Computed values

formula	symmetry	system	method	remark	result	lab value
Pd4Lu5Si6	C2/m	(20-3) facet, slab: large	RPBE	-	RPBE-calculated carbon adsorption energy ΔE_C* 1.25 eV	-
Pt2DyGe2	I4/mmm	-	r2SCAN	-	formation enthalpy -0.9 eV atom⁻¹	-
PdSnSe2	Pmn21	-	r2SCAN	-	theoretical energy gap 0.0 eV	-
chalcopyrite silver aluminum selenide	-	-	HSE06	-	theoretical smallest direct gap 2.31 eV; theoretical band gap with SOC 2.26 eV	band gap 2.5 eV, band gap 2.55 eV (chalcopyrite)
Na2CuSb	Cmcm	(110) surface	r²SCAN+rVV10	-	surface energy γ 0.5 J m⁻²	-
RbMn4Se8	R-3m	-	r²SCAN+U	-	bulk modulus K 17 GPa	-
chalcopyrite copper indium diselenide	-	(102) facet	r2SCAN	-	surface energy γ 0.5 J m⁻²	-
BiSrLi	Pnma	-	HSE06	-	theoretical energy gap 1.1 eV	-
Sb2TeSe2	R3m	-	optB86b-vdW	-	volume 29 A^3/atom	volume 28.79 Å³/atom (diffraction)
HfTiO4	P21212	neutral O vacancy	r2SCAN	unsure	total magnetic moment difference (cell with one vacancy minus perfect cell) 0.00 μB	-
La8V7TcO32	P1	-	HSE06	the magnetic order is undecided	total magnetic moment per atom 0.0 μB/atom	-
Ni4Dy3Gd	Pm	-	r2SCAN	-	volumetric mass density 9.25 g/cm^3; ΔE vs. competing phases 3 meV/atom; density of states at the Fermi level 0.68 per eV per atom	-
SrGa2Se4 (strontium selenogallate)	Cccm	-	r2SCAN	another defect is cheaper	formation energy E_f of the most favorable swap defect between two different elements 4.11 eV	-
LaGd2Ni9	R-3m	(10-14) surface	r2SCAN	-	surface energy γ 1.7 J m⁻²	-
ordered CdTe0.5Se0.5	P-4m2	-	DD-r²SCANH with spin-orbit coupling	-	theoretical energy gap 1.4 eV	-
Rh3Pr2Si	R-3m	-	r2SCAN	-	elastic shear modulus 46 GPa; elastic modulus (E) 125 GPa	-
InCdPSe	Pmn21	-	derived from HSE06, and from the study of doping limits (r²SCAN, against HSE06's band edges)	-	energy span from the hole-doping limit to the electron-doping limit 1.42 eV	-
Ga2Pt4Ca	P42/mnm	-	PBEsol	-	formation enthalpy -0.8 eV atom⁻¹	-
AgHg2GaS4	I-42m	-	the study of doping limits (r²SCAN, against HSE06's band edges)	-	upper limit of the Fermi level under n-type doping, measured down from the CBM -0.19 eV; p-type Fermi level limit above Ev 0.54 eV	-
Nowotny phase Nb5Si3N	-	(21-32) facet	r2SCAN	-	E_vac − EF 4.1 eV	-
FeYSi	P4/nmm	-	r²SCAN+rVV10	-	bulk modulus K 97 GPa	-
RuZr5Sb3	P63/mcm	-	r2SCAN	-	elastic shear modulus 40 GPa; elastic modulus (E) 109 GPa	-
TiCoBi	F-43m	-	r²SCAN+rVV10	-	formation enthalpy -0.3 eV atom⁻¹	-
CdCu2GeTe3Se	Cm	substitutional Nb impurity at the Cu site (Nb_Cu)	the study of a defect (r²SCAN+rVV10, against HSE06's band edges)	-	defect formation energy at mid-gap under the most favorable growth conditions 3.04 eV	-
In5Co13Sc36	C2/m	-	r2SCAN	the magnetic order is undecided	highest magnetic moment on any atom 1.31 μB; μ0M 0.01 T; spin polarization ratio at the Fermi energy (absolute value) 13 %; ferromagnetic stabilization energy relative to the lowest competing magnetic order 3 meV per magnetic atom	-
AgGd2Si3	Fddd	-	r²SCAN+rVV10	the magnetic order is undecided	highest magnetic moment on any atom 7.15 μB; μ0M 0.00 T; spin polarization ratio at the Fermi energy (absolute value) 0.00 %; ferromagnetic stabilization energy relative to the lowest competing magnetic order -6 meV per magnetic atom	-
AlCdSbTe	Pmn21	-	r²SCAN+rVV10	-	volumetric mass density 5.10 g/cm^3; cohesive energy 2.96 eV atom⁻¹	-
Rh2DyGe2	I4/mmm	-	r2SCAN	-	volume 17 A^3/atom	-
Mg2ZnO3	Immm	-	r2SCAN	-	elastic shear modulus 110 GPa; elastic modulus (E) 274 GPa	-
Al3TaTi4	P4/mmm	(112) facet	RPBE	-	RPBE-calculated hydrogen adsorption energy ΔE_H* -1.07 eV; energy of adsorption of OH (GGA-RPBE) -1.962 eV; DFT-RPBE adsorption energy of atomic hydrogen minus that of OH 0.89 eV	-
Al2La2Ge3	C2/m	-	r²SCAN+rVV10	-	volumetric mass density 5.52 g/cm^3; ΔE vs. competing phases 21 meV/atom; cohesive energy 4.71 eV atom⁻¹; density of states at the Fermi level 0.49 per eV per atom	-
Chevrel-phase Mo3Te4	-	-	r2SCAN	-	elastic shear modulus 15 GPa; elastic modulus (E) 39 GPa	-